In the lab, AlNaO2 (Pna21) shows a formation enthalpy of -273 kcal/mol (298 K). According to r2SCAN0, alpha-AlNaO2 has a heat of formation of -2.84 eV/atom.

According to r2SCAN+rVV10, Mo3NaO6 (No. 11) has a V/N of 12.5 Å³/atom.

According to DFT (PBE), vacancy-ordered double perovskite Rb2TeBr6 (Fm-3m) has a calculated smallest valence-to-conduction band separation at the same k-point of 2.27 eV.

In the lab, SrMnGe (P4/nmm) shows an ordered moment of 3.29 μB (powder, for Mn, neutron diffraction). At the DFT (r2SCAN) level, SrMnGe (P4/nmm) shows a highest magnetic moment on any atom of 4.03 μ_B, a saturation magnetisation μ_0M_s of 0.00 T and an E(lowest non-FM order) − E(FM) of -280.1 meV per magnetic atom.

At the DFT (r2SCAN) level, BrCaEu2H5 (No. 160) shows a heat of formation of -0.93 eV/atom.

According to DFT (PBE), C5Ta6 (No. 12) has a magnetic moment of 0.00 Bohr magnetons per atom.

At the r2SCAN+rVV10 level, K2CuNbSe4 (Fddd) shows a calculated VBM–CBM gap of 1.32 eV.

According to hybrid DFT (HSE06), K2O5Ti2 (No. 12) has a calculated smallest valence-to-conduction band separation at the same k-point of 5.20 eV, a calculated density of 2.99 g/cc and a formation energy ΔE_cp relative to the most competing phases of -15 meV per atom.

At the DFT (r2SCAN) level, B2Ru3Sr (No. 191) shows a V/N of 13.7 Å³/atom.

According to DFT (r2SCAN), In2MgN4Zr (No. 31) has a heat of formation of -0.77 eV/atom.

Measurements on Al2LiPt (Fm-3m) find a volume of 13.44 Å³/atom (diffraction). At the DFT (PBEsol) level, Al2LiPt (No. 225) (compare: mixture) shows a PBEsol equilibrium volume of 13.76 Å³/atom and an E_form at the PBEsol level of -0.829 eV/atom.

At the PET-OMat, quasi-harmonic to first order, on a structure that the potential relaxed and DFT didn't level, Mn3O5 (No. 2) shows a direction-averaged linear CTE at room temperature (MLIP) of 8.5 ppm/°C, a linear thermal expansivity α averaged over 300–1000 K with a machine-learned force field of 10.3 ppm/°C, a Grüneisen parameter γ at room temperature (MLIP) of 0.97 and a thermal pressure coefficient αK_T at room temperature (MLIP) of 2.66 MPa/K.

According to r2SCAN+rVV10, Cd2RbSb3Zn2 (No. 194) has a calculated density of 5.63 g/cc, a formation energy ΔE_cp relative to the most competing phases of 27 meV per atom and an atomisation energy per atom of 2.12 eV/atom.

According to DFT (r2SCAN), KLi2O4Ta (No. 40) has a magnetic moment of 0.00 Bohr magnetons per atom.

According to hybrid DFT (HSE06), HgLiO4Re (No. 216) has a calculated smallest valence-to-conduction band separation at the same k-point of 3.49 eV.

According to r2SCAN+rVV10, CsMn2SSb (No. 63) has a calculated smallest valence-to-conduction band separation at the same k-point of 1.22 eV.

According to DFT (r2SCAN), As7Fe2Ge5Rb6 (No. 8) has a highest magnetic moment on any atom of 3.08 μ_B, a saturation magnetisation μ_0M_s of 0.00 T and an E(lowest non-FM order) − E(FM) of -220 meV per magnetic atom.

At the DFT (r2SCAN) level, Li2PtSn (No. 216) shows a calculated density of 8.67 g/cc, a formation energy ΔE_cp relative to the most competing phases of -56 meV per atom, an atomisation energy per atom of 3.69 eV/atom and a DOS(E_F) of 0.32 per eV per atom.

According to DFT (r2SCAN), BeCs2Sn4 (No. 216) has a calculated density of 5.09 g/cc, a formation energy ΔE_cp relative to the most competing phases of 152 meV per atom and an atomisation energy per atom of 2.69 eV/atom.

According to DFT (r2SCAN), Cr3NRe (No. 123) has a highest magnetic moment on any atom of 2.38 μ_B, a saturation magnetisation μ_0M_s of 0.32 T and a magnitude of the spin polarization at the Fermi level of 11 %.

At the DFT (PBE) level, As2F2O4Si (No. 2) shows a calculated density of 2.80 g/cc, a formation energy ΔE_cp relative to the most competing phases of 21 meV per atom and an atomisation energy per atom of 4.80 eV/atom.

At the r2SCAN+U+rVV10 level, LiNiO2 (No. 5) shows a highest magnetic moment on any atom of 1.59 μ_B, a saturation magnetisation μ_0M_s of 0.00 T and an E(lowest non-FM order) − E(FM) of -51 meV per magnetic atom.

At the DFT (r2SCAN) level, Ce2Mg3Al7C8 (P3m1) shows a magnetic moment of 0.05 Bohr magnetons per atom.

At the r2SCAN+U level, CuTiF6 (P4/mmm) shows a magnetic moment of 0.00 Bohr magnetons per atom.